DFT results

[HSE] In5AlP4As2 in P3m1, trigonal, +2.4% biaxial strain in the (0001) plane: atomic volume = 27 Å³/atom
[r²SCAN] Y2Sb in P4/nmm, tetragonal: bulk resistivity at room temperature = 50 μΩ-cm
[DFT-LDA] Cs2PdH4 in P42/mnm, tetragonal, +3.6% uniaxial strain along [001]: atomic volume = 22 Å³/atom
[GGA-PBEsol] LaIr3Pt2 in P6/mmm, hexagonal: atomic volume = 18 Å³/atom
[r²SCAN+rVV10] RuC2 in Immm, orthorhombic: electronic density of states near the Fermi level (within about 0.4 eV) = 0.256 states/eV per atom
[r²SCAN] BePb2Zn2Te5 in R3m, rhombohedral (remark: without LO-TO splitting): highest Γ-point phonon frequency = 406 1/cm
[HSE] TaTi3Mo4 in Pmmm, orthorhombic: atomic volume = 16 Å³/atom
[optB88-vdW] ordered PtSi0.5Ge1.5 in P3m1, trigonal, on the lattice of Sn2SiGe3 (remark: doubtful: a control may not isolate what it is meant to, or may not be quite as described; without LO-TO splitting): highest Γ-point phonon frequency = 334 1/cm
[GGA-PBEsol] Cd4SnTe5 in Imm2, orthorhombic: atomic volume = 36 Å³/atom
[GGA-PBEsol] SnO2 in Pnma, orthorhombic: atomic volume = 12 Å³/atom; vs experiment: SnO2 (P42/mnm): volume = 11.92 Å³/atom (diffraction)
[HSE] Ra2YPO6 in Fm-3m (remark: doubtful): hole effective mass mh* harmonically averaged over directions = 2.326 m0
[PBEsol+DMFT] CaMoAsO6 in P312, trigonal, on the lattice of BaMoAsO6: maximum long-time d-shell magnetic moment in the paramagnetic phase = 0.551 μ_B, largest instantaneous d-shell magnetic moment = 1.620 μ_B, ratio of the quasiparticle effective mass to the band mass = 1.815